DFT results

Calculations on orthorhombic Pb2TiHfO6 (Pmm2, no. 25) with optB88-vdW (remark: doubtful) yield an effective mass of electrons of 1.06 m_e.
With HSE06@PBE, we obtain for orthorhombic ZnGeN2 (Pna21) (+1.5% biaxial strain in the (001) plane) a calculated smallest valence-to-conduction band gap at the same k-point of 3.038 eV. As measured, unstrained ZnGeN2 (Pna21) has a band gap of 3.2 eV (powder, diffuse reflectance at room temperature).
Calculations on orthorhombic TaNbMoP3 (Amm2, no. 38) with optB88-vdW yield a DOS within ~0.2 eV of EF of 0.350 states/eV per atom.
Calculations on Fe2Co2PtAu3 (P4mm) with MACE-MPA-0 (machine-learned potential) yield a second-order elastic constant C44 of 49.52 GPa.
Calculations on orthorhombic TiNiSi2 (Pmn21, no. 31) with MACE-MPA-0 (machine-learned potential) yield a cell volume per atom of 12.9 A^3/atom.
Calculations on hexagonal Ge3Hf3N8 (P-6, no. 174) with GGA-PBE yield a mh* (harmonic average over directions) of 1.345 m_e, a Voigt–Reuss–Hill shear modulus of 38.45 GPa, a Young's modulus (Voigt–Reuss–Hill average) of 105.6 GPa, a second-order elastic constant C11 of 186.8 GPa and a second-order elastic constant C12 of 131.8 GPa.
With DFT-LDA, we obtain for Ga5AlSb6 (Cm) (remark: doubtful: it includes the strain energy of another functional's geometry) a heat of formation of -0.13 eV/atom.
With r²SCAN, we obtain for alpha-magnesium bismuthide (P-3m1, no. 164) (remark: without LO-TO splitting) a highest optical phonon frequency at Γ of 239 1/cm.
With GGA-PBEsol, we obtain for HfTi3O8 (C2/m) (+2.4% biaxial strain in the (001) plane) a calculated smallest valence-to-conduction band gap at the same k-point of 1.814 eV.
With PBE+D3(BJ), we obtain for trigonal Zn3S2Se (P3m1, no. 156) a calculated smallest valence-to-conduction band gap at the same k-point of 1.310 eV.
With GGA-PBE, we obtain for wurtzite SiGe (P63mc) (+0.8% biaxial strain in the (10-10) plane) (remark: without LO-TO splitting) a highest optical phonon frequency at Γ of 393 1/cm. Experiment gives Si0.5Ge0.5 (diamond-type random alloy, Fd-3m) a highest zone-centre phonon of 490 cm⁻¹ (film, 300 K, Raman scattering).
Calculations on 1T-HfSe2 (P-3m1) with optB88-vdW yield a cell volume per atom of 25.6 A^3/atom.